At the PET-OMat-S (machine-learned potential) level, CuAl7 (Fmmm) shows a formation energy of 0.0 eV atom⁻¹. At the PBEsol+D3(BJ) level, tetragonal Cs2SrCl4 (I4/mmm, no. 139) shows a formation energy of -2.4 eV atom⁻¹. At the HSE06 level, LaSc3N4 (P-6m2) (remark: doubtful: it includes the strain energy of another functional's geometry) shows a formation energy of -1.7 eV atom⁻¹. According to AM05, stannite Cu2ZnSnSe4 (remark: doubtful: it includes the strain energy of another functional's geometry) has a formation energy of -0.4 eV atom⁻¹. Experiment gives Cu2ZnSnSe4 (I-4) a formation enthalpy of -392 kJ/mol (calorimetry of direct synthesis from the elements). According to BEEF-vdW, YCuSTe (R-3m) has a formation energy of -1.2 eV atom⁻¹. According to PBEsol, tetragonal CaLa2Ru (P4/mmm, no. 123) has a formation energy of 0.0 eV atom⁻¹. According to PBEsol, RhNi2Mg3 (P4/mmm) has a formation energy of -0.2 eV atom⁻¹. According to AM05, tetragonal ZnLa2 (P4/mmm, no. 123) has a formation energy of -0.2 eV atom⁻¹. At the optB88-vdW level, tetragonal W5TiAl2 (P-4m2, no. 115) shows a formation energy of -0.1 eV atom⁻¹. According to MS-PBEl, Ba2AgMg (Amm2) has a formation energy of -0.1 eV atom⁻¹. At the MS-PBEl level, trigonal ZrNbWN3 (P-3m1, no. 164) shows a formation energy of -0.8 eV atom⁻¹. At the LDA level, monoclinic BiSbSe2Te (Cm, no. 8) shows a formation energy of -0.2 eV atom⁻¹. At the PET-OMat-S (machine-learned potential) level, tetragonal MgAg2SnSe4 (I-4, no. 82) shows a formation energy of -0.5 eV atom⁻¹. According to BEEF-vdW, orthorhombic RbAuF4 (Immm, no. 71) has a formation energy of -1.9 eV atom⁻¹. According to LDA, monoclinic YScS3 (C2/m, no. 12) (remark: doubtful: it includes the strain energy of another functional's geometry) has a formation energy of -2.1 eV atom⁻¹. According to mBEEF, spinel CdIn2O4 (Fd-3m, no. 227) has a formation energy of -1.7 eV atom⁻¹. According to r²SCAN+SOC, tetragonal Rh4ZnGe2 (P4/mmm, no. 123) (remark: doubtful: it includes the strain energy of another functional's geometry) has a formation energy of -0.5 eV atom⁻¹. At the r2SCAN level, orthorhombic Y2PdCdAl4 (Amm2, no. 38) shows a formation energy of -0.6 eV atom⁻¹. At the HSE06 level, Nb3CuAu2Zn6 (Cmmm) shows a formation energy of -0.2 eV atom⁻¹. According to MACE-MPA-0 (machine-learned potential), tetragonal CsZn4P3 (P4/mmm, no. 123) has a formation energy of -0.3 eV atom⁻¹. According to optB88-vdW, YHSeS (Pm) has a formation energy of -1.4 eV atom⁻¹. At the TPSS level, cubic Sr2AlFeO6 (Fm-3m, no. 225) (remark: not the ground state) shows a formation energy of -2.4 eV atom⁻¹. At the MACE-MPA-0 (machine-learned potential) level, trigonal K2BaO2 (P-3m1, no. 164) shows a formation energy of -1.7 eV atom⁻¹. At the r2SCAN level, trigonal Sc3Zn2Ge (P-3m1, no. 164) shows a formation energy of -0.6 eV atom⁻¹. At the PET-MAD-S 1.6 (machine-learned potential) level, Al4NP2Sb (P-4m2) shows a formation energy of -0.5 eV atom⁻¹. According to r2SCAN, monoclinic ordered Si0.5Sn0.5 (Cm, no. 8) has a formation energy of 0.4 eV atom⁻¹. According to HSE06, triclinic KRbZrClI3Br2 (P1, no. 1) has a formation energy of -1.7 eV atom⁻¹. At the MS-PBEl level, orthorhombic CaMgRh2N2 (Fmmm, no. 69) shows a formation energy of -0.3 eV atom⁻¹. According to LDA, rhombohedral SrCdAsI (R-3m, no. 166) (remark: doubtful: it includes the strain energy of another functional's geometry) has a formation energy of -1.1 eV atom⁻¹. According to PET-OMAD-S (machine-learned potential), tetragonal ordered Cd0.6Zn0.4Te (I-4m2, no. 119) has a formation energy of -0.4 eV atom⁻¹. At the r2SCAN level, tetragonal CuHg2GaSe4 (I-42m, no. 121) shows a formation energy of -0.4 eV atom⁻¹. At the PET-OMat-S (machine-learned potential) level, tetragonal TiIrFeGe (I-4m2, no. 119) shows a formation energy of -0.5 eV atom⁻¹.